With EAM (force field), we obtain for Ag4 Cu3 Pt1 (space group C2/m, no. 12) a bulk modulus K of 134 GPa. Calculations on Se_{O} (site 2 of 3) in Bi2 Ge2 O7 (space group C2/m, no. 12) (1 of 21 replaced) with r2SCAN+D3(BJ)-ATM+SOC yield a computed widest gap in the density of states around EF of 2.106 eV and a computed gap between the highest occupied and lowest unoccupied levels of 2.106 eV. With hybrid DFT (HSE06), we obtain for In1 Sc1 Sr1 (space group P4/nmm, no. 129) (remark: doubtful: it includes the strain energy of another functional's geometry) an enthalpy of formation of -0.4 eV atom⁻¹. Calculations on neutral V_{Cd} (next to 3 Se and 1 Te) in ordered Cd0.75Zn0.25Se0.5Te0.5 (space group R3m, no. 160) (32 atoms per supercell) with hybrid DFT (HSE06) (remark: doubtful: the run may have ended in a false, metastable or unconverged electronic or spin state) yield a computed gap between the highest occupied and lowest unoccupied levels of 0.000 eV. Calculations on I_{Te} in Ru1 Te2 Zr6 (space group P31m, no. 157) (1 of 6 replaced) with r2SCAN+SOC (remark: doubtful: it includes the strain energy of another functional's geometry) yield a substitutional energy of 1.7 eV. Calculations on C3 Ge1 Si7 Sn1 (space group Cm, no. 8) with r2SCAN-L (remark: doubtful: it includes the strain energy of another functional's geometry) yield a ΔE_mix vs. Cm Ge2Si7C3 and Cm Sn2Si7C3 of 48.39 meV atom⁻¹. Calculations on moganite (SiO2) with DFT (r2SCAN) yield a lattice constant a of 13.79 Å, a unit-cell edge length b of 4.867 Å and a lattice constant c of 8.715 Å. With PET-OMat-S (machine-learned potential), we obtain for Ag3 Co1 Cu2 (space group P3m1, no. 156) an enthalpy of formation of 0.2 eV atom⁻¹. Calculations on Ge substituting for Al in IrCoPtAl (space group P4mm) (25% Ge) with PBEsol+DMFT yield a maximum dynamically screened moment of a d shell in the paramagnetic state of 1.685 Bohr magnetons and a highest instantaneous on-site magnetic moment of the d electrons of 1.952 Bohr magnetons. With HSE12, we obtain for ordered W0.2Mo0.8S0.8Se1.2 (space group Cm, no. 8) an electron effective mass m* of 0.60 m_0. Calculations on ordered Cs0.25Rb0.75SnBi (space group Cm, no. 8) with PET-OMat-S+D3(BJ) (machine-learned potential) yield an atomic volume of 41 Å3/atom. Calculations on RbGdO2 (space group R-3m) with hybrid DFT (HSE06) yield a magnetic moment per atom of 1.8 Bohr magnetons per atom. Calculations on neutral Mg_{Ba} in Al3 Ba2 Ga4 Mg1 (space group P-4m2, no. 115) (30-atom supercell, elemental reference states) with SOGGA (remark: doubtful: it includes the strain energy of another functional's geometry) yield an energy of formation of 2.6 eV. With HISS, we obtain for neutral V_{Mo} (site 3 of 4) in Mo3 Ta1 (space group P4/mmm, no. 123) (32 atoms per supercell) an electronic DOS in a window of about ±0.4 eV centered on the Fermi energy of 0.482 states/eV per atom. With DFT-PBEsol, we obtain for Al1 Au2 Mn1 (space group P4/mmm, no. 123) (remark: not the ground state; doubtful: it relaxed to a cell whose proportions differ from the given one's by over 8%) an electronic DOS in a window of about ±0.4 eV centered on the Fermi energy of 0.570 states/eV per atom, a spin polarization near EF of -38.27 % and a maximum atom-resolved spin moment of 3.729 Bohr magnetons. With hybrid DFT (HSE06), we obtain for neutral V_{B} (site 1 of 2) in B6 Ca1 Cr2 (space group Immm, no. 71) (27-atom supercell, elemental reference states) (remark: doubtful: it includes the strain energy of another functional's geometry) an energy of formation of 1.7 eV. With DFT (r2SCAN), we obtain for Mn_{Fe} in Fe1 Pd1 Rh1 Zn1 (space group F-43m, no. 216) (1 of 8 replaced) an electronic DOS in a window of about ±0.4 eV centered on the Fermi energy of 0.507 states/eV per atom, a spin polarization near EF of -57.52 %, a net magnetic moment of the simulation cell (spin only) of 33.64 Bohr magnetons and a maximum atom-resolved spin moment of 4.104 Bohr magnetons. Calculations on the (010) surface of Ca1 Ir1 Sr2 (space group Pnma, no. 62) (4.8 Å thin film) with vdW-DF3-opt1 (remark: doubtful: it includes the strain energy of another functional's geometry) yield a specific surface energy of 0.6 J m-2. With DFT-PBEsol, we obtain for O substituting for N in La4NS3Cl3 (space group P63mc) (1 in 4) a computed widest gap in the density of states around EF of 2.828 eV and a computed gap between the highest occupied and lowest unoccupied levels of 0.000 eV. Calculations on Sb_{Se} in Bi3 S3 Se1 (space group P21/m, no. 11) (1 of 4 replaced) with rev-vdW-DF2 (remark: doubtful: it includes the strain energy of another functional's geometry) yield a substitutional energy of 0.6 eV. Calculations on pyrite-type FeTe2 with HISS yield a computed direct gap Eg,dir of 1.592 eV. With AM05, we obtain for Zn_{Hg} in a sheet of ordered Cd0.5Hg0.5Te (1 of 8 replaced) (remark: doubtful) an IP of 5.3 eV. With DFT (r2SCAN), we obtain for a neutral Zn-on-Ag antisite (11-fold site) in Ag6ZnSn2 (space group Immm) (27-atom cell) an electronic DOS in a window of about ±0.4 eV centered on the Fermi energy of 0.299 states/eV per atom. With hybrid DFT (HSE06), we obtain for S_{N} in In1 N1 Ti3 (space group Cmmm, no. 65) (1 of 6 replaced) a substitutional energy of 1.8 eV. Calculations on a film, in (100) orientation, of Ir1 Zn8 (approximately 8 Å thick, {110} in cubic notation, with cadmium replacing the outermost zinc) with hybrid DFT (HSE06) (remark: doubtful) yield an electronic DOS in a window of about ±0.2 eV centered on the Fermi energy of 0.284 states/eV per atom. Calculations on a neutral Pd vacancy (site 1 of 2) in PtPd3Se8 (space group C2/m) (36-atom cell, from the pure elements) with hybrid DFT (HSE06) (remark: doubtful: it includes the strain energy of another functional's geometry) yield an energy of formation of 2.4 eV. With PBEsol+D3(BJ), we obtain for the (001) surface of antiferroelectric KCN (10.5 Å thin film) an IP of 6.3 eV. Calculations on a neutral Sn-on-Ge antisite (next to 3 Ge and 1 Sn) in SnSiGe2 (space group Pm) (32-atom cell, from the pure elements) with PET-MAD-S 1.6 (machine-learned potential) yield an energy of formation of 0.1 eV. Calculations on Ge_{Si} (5-fold site) in Ir1 Si3 Y1 (space group I4mm, no. 107) (1 of 15 replaced) with hybrid DFT (HSE06) yield an electronic DOS in a window of about ±0.4 eV centered on the Fermi energy of 0.226 states/eV per atom. In the lab, LiNiPO4 (olivine, Pnma) shows an ordered moment of 2.2 μB (for Ni). With mBEEF, we obtain for LiNiPO4 (space group Cmcm) a maximum atom-resolved spin moment of 1.727 Bohr magnetons. Calculations on the (001) surface of HfCrP (space group Pnma) (14.9 Å film) with vdW-DF-cx yield a magnetic moment per atom of 0.1 Bohr magnetons per atom. With DFT-PBEsol, we obtain for neutral V_{Pt} in Fe1 Pt3 (space group P63/mmc, no. 194) (24 atoms per supercell) (remark: doubtful) a net magnetic moment of the simulation cell (spin only) of 24.56 Bohr magnetons.